First-principles data

Crystal  Space group  System  observed  Functional  Remark  Result
Si₂GeSn  P4̄m2  ε_[110] = -0.8%, uniaxial  -  PBE  -  energy relative to the unstrained cell 0.454 meV/atom; uniaxial stress, positive in tension -0.682 GPa
K3LiO2  Pn-3m  -  -  PBEsol  -  calculated band gap 1.64 eV
Ta₂PtNiSi₂  P2₁/m  -  -  MACE-MPA-0 (machine-learned potential)  without LO-TO splitting  highest zone-center phonon frequency 395 cm⁻¹
cubic WO₃  -  -  WO3 (P21/c): volume = 13.24 Å³/atom (diffraction)  PBE  -  volume 14.0 Å³ per atom
zinc-blende SnSb  -  -  SnSb (Fm-3m): volume = 28.79 Å³/atom (diffraction)  PBE  -  volume 41.3 Å³ per atom
PbGe₃  Cmcm  -  -  PET-OMat-S (machine-learned potential)  -  lowest optical phonon at the zone centre (negative if imaginary) 28.61 cm⁻¹
Mn4Se3Te  Pmm2  -  -  LDA  -  largest spin moment on one atom 3.885 μB
HfSnSe₄  -  two-dimensional crystal, strained +1% along both in-plane axes  -  PW91  -  energy relative to the unstrained cell 1.890 meV/atom; mean in-plane stress, positive in tension 0.715 N/m